At the GGA-PBEsol level, tetragonal LaNbO4 shows a calculated smallest direct gap of 4.255 eV. As measured, LaNbO4 (monoclinic fergusonite, C2/c) has a band gap of 4.35 eV (powder, UV-vis diffuse reflectance).

At the Tersoff (force field) level, Ge3Si7 (R3m, no. 160) shows a volume of 20.8 Å³ per atom.

According to GGA-PBEsol, rhombohedral Ba2BiSbO6 (biaxially strained by +2% in the (0001) plane, cell otherwise fixed) has an energy relative to the unstrained cell of 11.24 meV/atom and a mean in-plane stress, positive in tension of 5.506 GPa.

At the optB86b-vdW+SOC level, Ru6GeSi2 (P-62m, no. 189) shows a density of states within about 0.2 eV of the Fermi level of 0.901 states/eV per atom.

At the PET-OMAD-S (machine-learned potential) level, AuGeAs2 (C2/m, no. 12) (at 5 GPa) shows a lowest optical phonon at the zone centre (negative if imaginary) of 56.91 cm⁻¹.

According to HSE, Ba3Ti2S6 (I4/mmm) has a calculated band gap of 0.00 eV.

At the SOGGA11 level, ZnMoN2 (P63/mmc) shows a hole mass (harmonic mean over directions) of 0.757 m_e.

According to r²SCAN, ScInGaN3 (P3m1, no. 156) (at 12 GPa) has a volume of 10.6 Å³ per atom.

At the r²SCAN level, CaZn2As2 (P-3m1, no. 164) (under biaxial strain of -1% in the (0001) plane) shows a hole mass (harmonic mean over directions) of 0.185 m_e.

According to SG4, Sn5Si7 (Cm, no. 8) has a formation energy of 0.21 eV per atom.

According to MS-B86bl, TaMoPt2 (Cmmm) has a density of states within about 0.2 eV of the Fermi level of 0.687 states/eV per atom and a mean Fermi velocity of 3.997 10⁵ m/s.

At the GGA-PBEsol level, NbMoNi4Si6 (Pm, no. 6) (remark: doubtful: it relaxed to a cell whose proportions differ from the given one's by over 8%) shows a bulk modulus of 179 GPa.

According to r²SCAN, Si7C (P-4m2, no. 115) has a volume of 17.4 Å³ per atom.

At the DFT-LDA level, AlNiCu2 (Pmm2, no. 25) shows a formation energy of -0.27 eV per atom.

According to r²SCAN, CdCuSb (F-43m, no. 216) has a density of 7.870 g/cm³, a mean distance to the nearest neighbour of 2.732 Å, a lattice constant a of 6.310 Å and a mean distance from the Cd site to its 4 nearest neighbours of 2.732 Å. When it is measured, a = 6.262 Å (cubic fluorite-like).

According to GGA-PBEsol, Y3Ru2Pt (P4/mmm, no. 123) has a density of states within about 0.2 eV of the Fermi level of 0.365 states/eV per atom, a shear modulus (Hill average) of 51.64 GPa, a Young's modulus (Hill average) of 136.4 GPa, an elastic constant C11 of 214.3 GPa, an elastic constant C12 of 82.24 GPa and an elastic constant C13 of 84.77 GPa.

At the r²SCAN level, NaLi2BiI6 (R3) (+1.5% biaxial strain in the (0001) plane) shows a strain normal to the (0001) plane of -1.183 %.

At the GGA-PBEsol level, CaCuSb (P6_3/mmc, no. 194) (constrained to the CaCuAs lattice) shows a lowest optical phonon at the zone centre (negative if imaginary) of -49.61 cm⁻¹.

At the r²SCAN level, pyrochlore-type Sc2Si2O7 (under biaxial strain of -3% in the (111) plane) (remark: doubtful: two programs disagree under PBEsol) shows a lowest optical phonon at the zone centre (negative if imaginary) of -62.78 cm⁻¹.

At the HSEsol level, Sc6Si2GeSe3 (C2/m, no. 12) shows a calculated band gap of 0.00 eV.

At the evGW0@r2SCAN level, CsScCdBr6 (P312) shows a calculated band gap of 6.31 eV.

According to HSE, VAu4 (I4/mmm, no. 139) (under biaxial strain of -3% in the (001) plane) has a density of states within about 0.2 eV of the Fermi level of 0.429 states/eV per atom and a mean in-plane stress, positive in tension of -4.354 GPa.

At the DSH+SOC level, Ba2Lu2O5 (P4/mmm, no. 123) (under biaxial strain of -3% in the (001) plane) shows a calculated smallest direct gap of 4.699 eV.

According to DD-r2SCANH, cubic antiperovskite Mg3NAs has a calculated band gap of 2.53 eV.

According to HSE, PbCdSn2Sb4 (I-4, no. 82) has a calculated band gap of 0.00 eV.

According to BEEF-vdW, BaSi2 (P6/mmm, no. 191) has a lowest optical phonon at the zone centre (negative if imaginary) of -84.44 cm⁻¹.

According to r2SCAN+D4, InAl3P3As (Pmm2) (at 4.5 GPa) has a static dielectric constant of 10.0.

According to r²SCAN, Rb3RhH6 (Fm-3m, no. 225) has a volume of 16.4 Å³ per atom.

According to EAM (force field), B2 NiAl (Pm-3m) (+4.5% shear strain between [110] and [001]) has an energy relative to the unstrained cell of 8.749 meV/atom and a shear stress of 5.486 GPa.

At the DD-r2SCANH level, Fr2Cs2CuBr3 (Cmmm, no. 65) shows a calculated band gap of 3.72 eV.

At the r²SCAN level, ScIn2AlN4 (R-3m) (at 8 GPa) shows a calculated smallest direct gap of 2.538 eV.

At the HISS level, Cr3Si-type Mo3Sn shows a calculated band gap of 0.00 eV.